Calculated properties

Task: estimate the LDA result for BiErO9W2 [Pnma, no. 62].
Answer: formation energy -2.64 eV/atom

In experiments on CuSO4·5H2O (P-1), the formation enthalpy is -2279.6 kJ/mol for CuSO4(H2O)5 (chalcanthite, 298.15 K).
Task: estimate the optB86b-vdW result for blue vitriol (CuSO4·5H2O).
Answer: formation energy -1.07 eV/atom

Q: What does PBE give for vacancy-ordered double perovskite Cs2TeBr6 [Fm-3m]?
A: The formation energy is -1.11 eV/atom.

Experiment gives CaSi2O5 (P-1) a formation enthalpy of -2483 kJ/mol, or -3.217 eV per atom (by high-temperature oxide melt calorimetry).
Q: What does vdW-DF3-opt2 give for titanite-type CaSi2O5 [C2/c]?
A: The formation energy is -3.06 eV/atom.

Q: What does PBE give for Ba2ClCsS4Sn [P21/c, no. 14]?
A: The formation energy is -1.58 eV/atom.

Task: estimate the RPBE result for Ag6Mo10O33 [P-1] (remark: it relaxed far from the starting structure).
Answer: formation energy -1.52 eV/atom

When BF4Na (Cmcm) is measured, the formation enthalpy is -1774 kJ/mol (single crystal, 298 K).
Task: estimate the r2SCAN result for orthorhombic BF4Na.
Answer: formation energy -3.16 eV/atom

Q: What does RPA give for B2 TiOs [Pm-3m] (on the r2SCAN structure) (remark: from hcp Ti)?
A: The formation energy is -0.71 eV/atom.

Experimentally, Cu2S3Sn (Cc) has a formation enthalpy of -264 kJ/mol (from its formation enthalpy from sulphides).
Task: estimate the revPBE result for monoclinic Cu2S3Sn.
Answer: formation energy -0.28 eV/atom

Task: estimate the vdW-DF-cx result for spinel CdCr2Se4 [Fd-3m].
Answer: formation energy -0.51 eV/atom

Measurements on CdF2 (Fm-3m) find a formation enthalpy of -2.42 eV/atom (C1 (fluorite), 298.15 K).
Task: estimate the LDA result for fluorite CdF2.
Answer: formation energy -2.36 eV/atom

Q: What does HSE06 give for HoPt3 [Pm-3m]?
A: The formation energy is -1.16 eV/atom.

In the lab, O3W (P21/c) shows a formation enthalpy of -842.9 kJ/mol.
Q: What does r2SCAN+rVV10 give for monoclinic O3W [P21/c, no. 14]?
A: The formation energy is -2.33 eV/atom.

Task: estimate the LAK result for AgO3Sb [Fd-3m, no. 227].
Answer: formation energy -1.24 eV/atom

Task: estimate the HSE06 result for H2O7Ti3 [C2/m, no. 12].
Answer: formation energy -2.60 eV/atom

When PbCl2 (Pnma) is measured, the formation enthalpy is -359.4 kJ/mol (298 K).
Q: What does BLYP give for cotunnite (PbCl2) [Pnma]?
A: The formation energy is -1.26 eV/atom.